Computed values

With DFT-PBEsol, we obtain for Ga_Si (site 1 of 4) in rhombohedral GeSi4 [#166] (dopant: Ga, 4.17%) a unit-cell parameter a of 3.885 Å, a lattice constant c of 47.62 Å, an average distance from the dopant site to its 4 nearest neighbors of 2.416 Å and a relative change in volume per atom of 0.529 %.
Calculations on a (100) film of WMoSi4 (about 8 Å thick ({001} on the underlying tetragonal axes), with Al for the outermost Si) with RPBE yield a theoretical electronic band gap of 0.00 eV.
Calculations on the (10-10) surface plane of GaN (gallium nitride) (11.0 Å thick film) with vdW-DF-cx yield an E_vac − E_CBM of 3.99 eV. In experiments on it, the electron affinity is 4.06 eV ((10-10) face, scanning tunnelling spectroscopy in vacuum).
With rSCAN, we obtain for Sn_Al in rhombohedral GaAlPAs [#160] (1-in-7 replacement) (remark: doubtful: it includes the strain energy of another functional's geometry) a substitutional energy of 2.38 eV.
Calculations on orthorhombic SnSiGe2 [#44] with DFT-r2SCAN yield a formation energy per atom of 0.08 eV per atom.
Calculations on the (11-20) surface plane of ilmenite cadmium metastannate (8.2 Å thick film) with DFT-PBE yield an E_vac − E_CBM of 5.55 eV.
With DFT-PBEsol, we obtain for the (110) surface of LaNiSi [I41md] (5.8 Å film) (remark: doubtful: it includes the strain energy of another functional's geometry) a surface formation energy of 1.35 J/m².
Calculations on the (100) surface plane of orthorhombic TiSnAs2Te2 [#44] (3.6 Å thick film) with PET-OMAD-S (machine-learned potential) yield a surface formation energy of 0.52 J/m².
Calculations on the (10-10) surface plane of hexagonal MgZnSe2 [#186] (3.6 Å thick film) with DFT (LDA) yield an E_vac − E_CBM of 3.84 eV.
Calculations on the (10-10) surface plane of trigonal Ti3CN2 [#164] (10.5 Å thick film) with DFT (LDA) yield a WF of 4.11 eV.
Calculations on Sr2Sb2BiP [Imma] with DFT-PBEsol yield a formation energy per atom of -0.53 eV per atom.
Calculations on the (100) surface plane of low cristobalite (silica) (5.1 Å thick film) with optB86b-vdW yield a valence band maximum below the vacuum level of 8.70 eV. In experiments on SiO2 (amorphous), the ionisation energy is 9.4 eV.
Calculations on rhombohedral ScInGe2Sb2Te8 [#160] with r2SCAN+rVV10 yield a DOS within ~0.4 eV of EF of 0.186 states/eV per atom.
Calculations on the (010) surface plane of demicheleite-(I) (bismuth sulfoiodide) (6.2 Å thick film) with HSE06@PBE yield a theoretical electronic band gap of 2.34 eV. Experimentally, bulk BiSI (Pnma) has a band gap of 1.59 eV.
Calculations on the (100) surface plane of orthorhombic Ga3Al2Sb5 [#44] (8.7 Å thick film) with HSE06+D3(BJ) yield an E_vac − E_CBM of 3.85 eV.
Calculations on a nanosheet of SnSSe with DFT-r2SCAN (remark: doubtful) yield an E_vac − E_CBM of 5.16 eV.